Simulation summary

Mg3N2 (P6_3/mmc), +3% equibiaxial strain in (0001) by SCAN+rVV10 => volume 12.9 Å³ per atom
NiCu2In4 (R-3m) by HSE06 => volume 19.6 Å³ per atom
Ti2CuAl3 (P3m1) by PBEsol => lowest optical phonon at the zone centre (negative if imaginary) 67.92 cm⁻¹
CsRb3TeSe (I2_12_12_1) by N12 => longitudinal speed of sound in a polycrystal 2.368 km/s, transverse speed of sound in a polycrystal 1.251 km/s, elastic Debye temperature 113.5 K
CaMgSe2 (P4/mmm), (100) in-plane biaxial strain of -1.5%, no out-of-plane cell relaxation by PBEsol+D3 => energy relative to the unstrained cell 4.874 meV/atom, mean in-plane stress, positive in tension -2.367 GPa
K4Cu4SeS3 (Imm2), +1.2% equibiaxial strain in (010) by HSE06 (remark: without LO-TO splitting) => highest zone-center phonon frequency 283 cm⁻¹
CaPd2P4 (I4/mmm) by rSCAN => theoretical band gap 0.00 eV
La3CSb (Pm-3m) by LDA => lowest optical phonon at the zone centre (negative if imaginary) 83.75 cm⁻¹
AgAlTe2 (R-3m) by MACE-MPA-0 (machine-learned potential) => elastic constant C44 6.63 GPa, Poisson's ratio (Hill average) 0.381, longitudinal speed of sound in a polycrystal 3.192 km/s, transverse speed of sound in a polycrystal 1.402 km/s, elastic Debye temperature 160.8 K
Zr3Pt2RhZn3 (P-62m) by r2SCAN => density of states within about 0.2 eV of the Fermi level 0.644 states/eV per atom
TiNiGe (Pnma), (001) in-plane biaxial strain of +1.5%, no out-of-plane cell relaxation by PET-OMat-S+D3(BJ) (machine-learned potential) => energy relative to the unstrained cell 6.382 meV/atom, mean in-plane stress, positive in tension 4.922 GPa
VPtO4 (I4_1md) by HSE06 (remark: not the ground state) => formation energy -1.57 eV per atom
AsCl2Br (P1) by rVV10 (remark: doubtful: it relaxed to a cell whose proportions differ from the given one's by over 8%) => mean electron effective mass 0.46 electron masses
SrAgBi (P6_3mc), with the lattice vectors of CaAgBi by LDA => lowest optical phonon at the zone centre (negative if imaginary) 71.57 cm⁻¹
SnTaNbO6 (Cm), (001) in-plane biaxial strain of +1%, no out-of-plane cell relaxation by PBEsol (remark: without LO-TO splitting) => highest zone-center phonon frequency 808 cm⁻¹
AuHg2AlS4 (I-42m) by r2SCAN => theoretical band gap 0.29 eV
Ga5P4Sb (R3m), at 6 GPa by r2SCAN => lowest optical phonon at the zone centre (negative if imaginary) 39.86 cm⁻¹
tetragonal BaMoO4 by PBEsol+U => volume 16.3 Å³ per atom [experiment: volume = 16.67 Å³/atom (298 K, diffraction)]
ZrPd2O6 (P-31m), -0.5% uniaxial strain along [1-100] by PBEsol => energy relative to the unstrained cell 0.179 meV/atom, uniaxial stress, positive in tension -1.023 GPa
Cu2PtIn (I4/mmm) by PBEsol => elastic constant C13 149.8 GPa, elastic constant C33 167.8 GPa, elastic constant C44 65.17 GPa, Drude plasma energy (mean over directions) 7.897 eV, Drude plasma energy (in the basal plane) 7.847 eV, resistivity times mean free path, ρλ (mean over directions) 7.920 10⁻¹⁶ Ω m²
Mg7Sb (P-6m2) by LDA => formation energy -0.08 eV per atom
TiPt4Al (Cmmm), with the lattice vectors of TiCu4Al by r2SCAN (remark: without LO-TO splitting) => highest zone-center phonon frequency 390 cm⁻¹
Sr2GaPO6 (Fm-3m) by PBEsol => volume 10.3 Å³ per atom
K2ZrCl2I4 (C2/m) by PBE0 => theoretical smallest direct gap 3.479 eV